Simulation summary

Q: What does r²SCAN+rVV10 give for 2H-Te<sub>2</sub>W (-0.75% [11-20] uniaxial strain)?
A: The reflectance at 589 nm is 42.28 %, the refractive index at 589 nm is 4.410, the extinction coefficient at 589 nm is 1.136, the refractive index at 193 nm is 1.382 and the extinction coefficient at 193 nm is 2.131.

Task: estimate the DFT (PBEsol) result for S<sub>6</sub>Y<sub>5</sub> (space group C2/m) (shear strain of +1.12% between the [010] and [001] directions).
Answer: density of states within about 0.4 eV of the Fermi level 0.345 states/eV per atom, energy relative to the unstrained cell 0.423 meV/atom and shear stress 0.555 GPa

Q: What does optB88-vdW give for AgCo<sub>4</sub>Cu (space group P4/mmm) (remark: doubtful: it includes the strain energy of another functional's geometry)?
A: The formation energy is 0.22 eV per atom.

Q: What does hybrid DFT (HSE06) give for lithium niobite (LiNbO<sub>2</sub>)?
A: The theoretical band gap is 2.47 eV.

Task: estimate the DFT (LDA) result for BNH2 (space group P43212) (at 2 GPa).
Answer: electron effective mass 1.28 electron masses

Task: estimate the hybrid DFT (HSE06) result for Hf2NbNi4Ge4 (space group Immm).
Answer: volume 14.4 Å³ per atom

Task: estimate the hybrid DFT (HSE06) result for F<sub>6</sub>InLi<sub>2</sub>Na (space group R3).
Answer: volume 12.0 Å³ per atom

Q: What does OFR2 give for Ti2NbVSi4 (space group Pmmm) (-3% biaxial strain in the (010) plane)?
A: The volume is 13.8 Å³ per atom.

Q: What does DFT (PBEsol) give for antifluorite Li<sub>2</sub>S (space group Fm-3m)?
A: The volume is 15.1 Å³ per atom.
As measured, it has a volume of 15.62 Å³/atom (diffraction).

Task: estimate the DFT (PBEsol) result for Se<sub>8</sub>W<sub>5</sub> (space group C2/m) (using the W<sub>5</sub>Te<sub>8</sub> cell parameters).
Answer: theoretical band gap 0.00 eV

Q: What does rigid-ion Morse (force field) give for Al<sub>2</sub>BaO<sub>8</sub>Sn<sub>2</sub> (space group P-3)?
A: The shear modulus (Hill average) is 24.33 GPa, the Young's modulus (Hill average) is 64.66 GPa, the elastic constant C11 is 110.2 GPa, the elastic constant C12 is 58.21 GPa, the elastic constant C13 is 40.07 GPa and the elastic constant C33 is 81.97 GPa.

Task: estimate the TASK result for As<sub>2</sub>In<sub>4</sub>NSb (space group R3m) (-3% [0001] uniaxial strain).
Answer: density of states within about 0.2 eV of the Fermi level 0.092 states/eV per atom

Task: estimate the PET-OMat-S (machine-learned potential) result for chalcopyrite As<sub>2</sub>CdSi ((100) biaxial strain, ε = -1.5%).
Answer: energy relative to the unstrained cell 2.947 meV/atom and mean in-plane stress, positive in tension -1.311 GPa

Q: What does DFT (r2SCAN) give for Ge<sub>2</sub>Ni<sub>2</sub>PdTi (space group P-6m2)?
A: The volume is 13.8 Å³ per atom.

Task: estimate the DFT (LDA) result for Co<sub>2</sub>FeSi (space group Fm-3m).
Answer: bulk modulus 255 GPa

Q: What does DFT (LDA) give for La2Ni3MnPb4 (space group P-4m2) (remark: not the ground state; doubtful: it includes the strain energy of another functional's geometry)?
A: The formation energy is -0.16 eV per atom.

Task: estimate the PBEsol+U result for MoO<sub>8</sub>V<sub>2</sub> (space group Cmm2) (+1.5% strain along [100], no Poisson relaxation).
Answer: hole mass (harmonic mean over directions) 1.980 m_e, energy relative to the unstrained cell 2.811 meV/atom and uniaxial stress, positive in tension 4.671 GPa

Q: What does PBEsol+DMFT give for Cs<sub>2</sub>F<sub>4</sub>Mn (space group I4/mmm) (remark: not the ground state)?
A: The largest lasting moment of a d shell in the paramagnet is 4.918 μB and the largest instantaneous moment of a d shell is 4.926 μB.

Task: estimate the HSE12 result for Ag<sub>2</sub>Mo<sub>3</sub>NbW<sub>2</sub> (space group Pmm2) (under an applied pressure of 3 GPa) (remark: doubtful: it relaxed to a cell whose proportions differ from the given one's by over 8%).
Answer: density of states within about 0.2 eV of the Fermi level 0.578 states/eV per atom

Task: estimate the DFT (PBEsol) result for RuTa (space group P4/mmm).
Answer: volume 15.5 Å³ per atom
Experiment gives RuTa (P4/mmm) a volume of 15.37 Å³/atom (diffraction).

Task: estimate the DFT (PBEsol) result for C<sub>2</sub>CuK<sub>2</sub>O<sub>6</sub> (space group Fdd2) (under an applied pressure of 6 GPa).
Answer: magnetic moment 0.09 μB per atom

Q: What does PET-MAD-S 1.6 (machine-learned potential) give for ZrNbCAs (space group P-3m1) (P-3m1 order with 10% unlike pairs)?
A: The volume is 15.4 Å³ per atom.

Q: What does DFT (PBEsol) give for CuFe<sub>2</sub>Ru<sub>9</sub> (space group P4/mmm) (using the Fe<sub>2</sub>Ni<sub>9</sub>Cu cell parameters)?
A: The mean distance to the nearest neighbour is 2.441 Å and the mean distance from the Ru site to its 12 nearest neighbours is 2.464 Å.

Task: estimate the MACE-MPA-0 (machine-learned potential) result for SnCu3O4 (space group Pc) (remark: doubtful: it relaxed to a cell whose proportions differ from the given one's by over 8%).
Answer: transverse speed of sound in a polycrystal 1.798 km/s and elastic Debye temperature 257.3 K

Q: What does hybrid DFT (HSE06) give for CuF<sub>2</sub>O<sub>3</sub>W (space group P2<sub>1</sub>/m)?
A: The largest spin moment on one atom is 0.807 μB.

Q: What does PET-MAD-S 1.6 (machine-learned potential) give for Au3Cu (space group Pm-3m) (-2% biaxial strain in the (111) plane)?
A: The volume is 16.0 Å³ per atom.
As measured, unstrained Au3Cu (Pm-3m) has a volume of 15.76 Å³/atom (diffraction).

Task: estimate the DFT (PBEsol) result for O3-NaCoO2 (space group R-3m) (+0.5% uniaxial strain along [1-100]) (remark: doubtful).
Answer: static dielectric constant 11.1

Task: estimate the OFR2 result for CsF<sub>6</sub>HgIn (space group P312).
Answer: volume 20.9 Å³ per atom

Task: estimate the PET-OMat-S (machine-learned potential) result for Ca<sub>2</sub>CuRh<sub>3</sub> (space group R-3m).
Answer: shear modulus (Hill average) 46.82 GPa, Young's modulus (Hill average) 122.6 GPa, elastic constant C11 188.2 GPa, elastic constant C12 93.84 GPa, elastic constant C13 59.86 GPa and elastic constant C33 170.0 GPa

Task: estimate the DFT (PBEsol) result for Al2TeS (space group P4/mmm).
Answer: density of states within about 0.2 eV of the Fermi level 0.352 states/eV per atom and mean Fermi velocity 8.436 10⁵ m/s

Task: estimate the MACE-MPA-0 (machine-learned potential) result for AsLaPd<sub>6</sub> (space group P4/mmm).
Answer: lowest optical phonon at the zone centre (negative if imaginary) -78.57 cm⁻¹

Task: estimate the PET-OMat-S (machine-learned potential) result for PdPt4Ni3 (space group I4/mmm) (+0.5% biaxial strain in the (110) plane).
Answer: energy relative to the unstrained cell 0.716 meV/atom and mean in-plane stress, positive in tension 1.629 GPa